Computed values

We ran PET-MAD-S 1.6 (machine-learned potential) on Mg4ScAg (P4/mmm) and found that its volume per atom is 21.2 A^3/atom.
When Zn4TaPN6 (Cm) (on the lattice of Zn4AsPN6) is calculated with r2SCAN meta-GGA, the lowest zone-centre optic mode frequency (negative when imaginary) is 110.6 cm-1.
We ran DFT-LDA on In2AsAlSb4 (Pm) and found that its volume per atom is 31.7 A^3/atom.
We ran DD-r²SCANH on CdBe2S2Se (Imm2) and found that its calculated band gap is 3.20 eV.
When Cu2ZnGeTe4 (I-4) (-0.5% biaxial strain in the (001) plane) is calculated with HSE06 hybrid DFT, the calculated band gap is 0.72 eV.
We ran DFT (PBEsol) on MoIr2Al (P4/mmm) and found that its E_form is -0.63 eV atom⁻¹.
When Ca3Zr2TiN6 (C2/m) is calculated with MACE-MPA-0 (machine-learned potential), the G_H is 113.0 GPa, the E_VRH is 274.3 GPa, the polycrystalline Poisson's ratio ν (Hill average) is 0.213, the speed of sound (longitudinal, polycrystalline) is 8.156 km/s, the polycrystalline transverse sound velocity is 4.924 km/s and the θ_D from the mean sound velocity is 691.1 K.
When AlBNP (Pmm2) (+2.4% uniaxial strain along [001]) is calculated with HISS, the calculated band gap is 0.00 eV.
We ran PET-OMat-S (machine-learned potential) on RhAsSe (P213) (at 10 GPa) and found that its volume per atom is 16.9 A^3/atom.
When Tl2AsF5 (I4mm) is calculated with DFT (PBEsol) (remark: without LO-TO splitting), the highest Γ-point phonon frequency is 599 cm-1.
We ran r²SCAN+D3(BJ) on 3R-MoS2 (R3m) (at 1 GPa) and found that its calculated min. direct gap is 1.833 eV.
When Ti4C2SbTe (P-6m2) is calculated with PET-OMat-S (machine-learned potential), the volume per atom is 15.1 A^3/atom.
When Sn5Pb4Si (R3m) is calculated with rSCAN, the calculated band gap is 0.00 eV.
We ran r2SCAN meta-GGA on BeZnSi2P4 (I-4) and found that its E_form is -0.42 eV atom⁻¹.
When YRhInAl4 (P4/mmm) is calculated with MS-B86bl, the calculated band gap is 0.00 eV.
We ran EAM (force field) on ZrAuAl2 (P4/mmm) (remark: doubtful: it relaxed to a cell whose proportions differ from the given one's by over 8%) and found that its volume per atom is 18.9 A^3/atom.
When GeTe (Cmcm) is calculated with HSE06+D3(BJ), the volume per atom is 28.9 A^3/atom. As measured, GeTe (Fm-3m) has a volume of 27.27 Å³/atom (diffraction).
When CaMg3SnN4 (Cm) is calculated with r2SCAN meta-GGA, the mass per unit volume is 3.857 g/cm³, the mean nearest-neighbour distance is 2.090 angstrom, the cell length a is 11.47 angstrom, the b-axis lattice constant is 3.412 angstrom, the unit-cell parameter c is 8.365 angstrom and the conventional-cell β is 130.8 deg.
When KNa2SbO4 (I-42m) (on the lattice of RbNa2SbO4) is calculated with r2SCAN meta-GGA, the lowest zone-centre optic mode frequency (negative when imaginary) is 95.48 cm-1, the relative permittivity ε_r (electronic contribution, averaged over directions) is 2.637, the directionally averaged long-wavelength refractive index is 1.624 and the extraordinary minus ordinary refractive index is 0.013.
We ran HSE06 hybrid DFT on Ca2MgAl6C6 (P-31m) (remark: doubtful: it includes the strain energy of another functional's geometry) and found that its enthalpy of mixing ΔH_mix from the P-3m1 end members MgAl2C2 and CaAl2C2 is 15.99 meV per atom.
We ran mTASK on Ca2PbTe3 (P-3m1) and found that its m_h* (harmonic average over directions) is 0.372 m₀.
When RbPbIrH6 (P3m1) is calculated with r2SCAN meta-GGA, the conduction-band effective mass is 0.79 m₀.
When KRbGa2Te4 (I422) is calculated with rSCAN, the m_h* (harmonic average over directions) is 0.627 m₀.
We ran r2SCAN meta-GGA on LaCuIn (P63/mmc) (remark: doubtful: it relaxed to a cell whose proportions differ from the given one's by over 8%) and found that its lowest zone-centre optic mode frequency (negative when imaginary) is 45.24 cm-1.
We ran HSE06 hybrid DFT on CaNi2AgZn2 (P-3m1) and found that its bulk modulus is 68 GPa.
We ran r²SCAN+D3(BJ)-ATM on CaMg2CdO4 (Cmmm) and found that its E_form is -2.49 eV atom⁻¹.
We ran DFT (PBEsol) on TiPdZnAl (F-43m) and found that its volume per atom is 14.6 A^3/atom.
When BaCaMo2N2 (P-4m2) is calculated with r²SCAN+SOC, the mean density of states in a window of roughly ±0.2 eV centred on E_F is 0.352 states/eV per atom.
When MgHg5S3Se3 (P3m1) is calculated with CAM-B3LYP, the calculated band gap is 2.80 eV.
When Sc6Bi3TeSe2 (C2/m) is calculated with r²SCAN+D3(BJ)-ATM+SOC, the mean density of states in a window of roughly ±0.4 eV centred on E_F is 0.522 states/eV per atom.
We ran r2SCAN meta-GGA on MnGa2 (P4/mmm) (remark: without LO-TO splitting) and found that its highest Γ-point phonon frequency is 297 cm-1.
When ZnCoP2O7 (P1) is calculated with HSE06 hybrid DFT, the largest on-site spin moment is 2.740 Bohr magnetons.